Simulation summary

* InNaO2 in No. 166: PBE0 average volume per atom 12 Å^3/atom
* B3Cd4O10Y in No. 8: r2SCAN+D3 average volume per atom 12 Å^3/atom [expt.: volume 11.94 Å³/atom (293 K, diffraction)]
* monoclinic GeP in No. 12, on the r2SCAN+rVV10 structure: G0W0@r2SCAN calculated smallest direct gap 1.44 eV [expt.: band gap 0.9 eV]
* AuBe5-type Ni5Zr: revPBE longitudinal acoustic velocity (v_L) 5.83 km/s, transverse sound speed c_T 3.16 km/s, Debye temperature 449 K [expt.: Debye temperature 485 K (AuBe5 type)]
* hashemite (BaCrO4): r²SCAN lattice parameter a 9.102 Å, unit cell dimension b 5.534 Å, c-axis lattice parameter 7.337 Å [expt.: a = 9.103, b = 5.526, c = 7.337 Å (diffraction, on the paper's own axes)]
* CoGa3 in No. 136: HSEsol Co spin moment 0.00 Bohr magnetons
* hcp Tm: HSEsol lattice parameter a 3.510 Å, c-axis lattice parameter 5.629 Å [expt.: a = 3.54, c = 5.56 Å (hcp, 298 K)]
* half-Heusler IrMnSn: r2SCAN+rVV10 Mn spin moment 3.88 Bohr magnetons
* I3KO13V2 in No. 46: HSE06 calculated band gap 2.9 eV
* MnGeP2 in I-42d: r2SCANh Mn spin moment 4.12 Bohr magnetons
* orthorhombic C2Cr3: PBE+D3 Cr spin moment 0.00 Bohr magnetons, C spin moment 0.00 Bohr magnetons
* KI in Fm-3m, on the r2SCAN+rVV10 structure: evGW0 calculated band gap 6.9 eV [expt.: band gap 6.34 eV]
* Na2Ti2As2O in I4/mmm: PBE0 calculated band gap 1.0 eV
* Sr2ZnSn2OS6 in P-421m: HSE06 calculated band gap 3.2 eV [expt.: band gap 3.52 eV (tetragonal)]
* zircon-type CeO4V: HSE06+D3 Ce spin moment 0.94 Bohr magnetons
* CuRbS3Zr in No. 63: optB88-vdW lattice parameter a 3.772 Å, unit cell dimension b 14.571 Å, c-axis lattice parameter 9.836 Å [expt.: a = 3.76 Å (single crystal, 293 K, single-crystal X-ray diffraction, on the paper's own axes)]
* Ag2BaS4Sn in No. 23: revPBE+D3 formation energy from the elements -0.8 eV atom⁻¹
* CeCu2Si2 in No. 139: optB88-vdW elastic tensor component C33 180 GPa, elastic tensor component C44 85.9 GPa, elastic tensor component C66 62.3 GPa
* cubic Na2O4W: r²SCAN electronic dielectric constant 2.72
* orthorhombic perovskite FeO3Tb: r2SCAN+D4 (remark: in its own antiferromagnetic order; 4f moments left out) net magnetic moment μ 0.0 μB/atom
* calcite CaCO3 in R-3c: PBE+D3 electronic dielectric constant 2.75 [expt.: electronic permittivity 2.17 (along c, infrared reflectance)]
* Be3Al2Si6O18 in P6/mcc: BEEF-vdW lattice parameter a 9.315 Å, c-axis lattice parameter 9.255 Å [expt.: a = 9.21, c = 9.17 Å (beryl, emerald variety)]
* perovskite KNiF3 in Pm-3m: LDA elastic tensor component C33 195 GPa, elastic tensor component C44 36.7 GPa, elastic tensor component C66 36.7 GPa
* CrF2 in P21/c: MS2 Cr spin moment 3.02 Bohr magnetons [expt.: ordered moment 3.6 μB (monoclinic distorted rutile, for Cr, neutron powder diffraction)]
* B6Nd in No. 221: vdW-DF2 K_0 166 GPa [expt.: bulk modulus 205 GPa (single crystal, 200 K, ultrasonic)]
* BaV2O6·H2O in No. 19: rVV10 elastic tensor component C33 35.1 GPa, elastic tensor component C44 15.8 GPa, elastic tensor component C66 26.2 GPa
* rock-salt EuS: r2SCAN+D4 longitudinal acoustic velocity (v_L) 4.28 km/s, transverse sound speed c_T 2.62 km/s, Debye temperature 290 K [expt.: Debye temperature 280 K (cubic)]
* CsCl-type TlBr in Pm-3m: rVV10 shear modulus of a randomly oriented polycrystal 10.6 GPa, aggregate Young's modulus 28.1 GPa, ν_iso 0.327, elastic tensor component C11 43.5 GPa, elastic tensor component C12 19.0 GPa, elastic tensor component C13 19.0 GPa [expt.: shear modulus 8.79 GPa (CsCl type, single crystal, 300 K, Hill average of single-crystal constants, ultrasonic pulse), Young's modulus 23 GPa, Poisson's ratio 0.33, C11 37.8 GPa (cubic, single crystal, 293 K), C12 14.98 GPa (single crystal, 300 K)]
* L12 Al3Sc: PBEsol shear modulus of a randomly oriented polycrystal 75.2 GPa, aggregate Young's modulus 177 GPa, ν_iso 0.179, elastic tensor component C11 190 GPa, elastic tensor component C12 43.1 GPa, elastic tensor component C13 43.1 GPa [expt.: shear modulus 68 GPa (L1_2, 298 K), Young's modulus 166 GPa (L1_2, 298 K), Poisson's ratio 0.22 (L1_2, 298 K)]
* ilmenite BiNaO3: HSE06, corrected for spin-orbit coupling formation energy from the elements -1.0 eV atom⁻¹
* m-GaTe: revTPSS formation energy from the elements -0.3 eV atom⁻¹ [expt.: formation enthalpy -0.40835 eV/atom (298 K, calorimetry)]
* body-centered tetragonal NbO2 in No. 88: r2SCAN+rVV10 K_0 243 GPa [expt.: bulk modulus 235 GPa]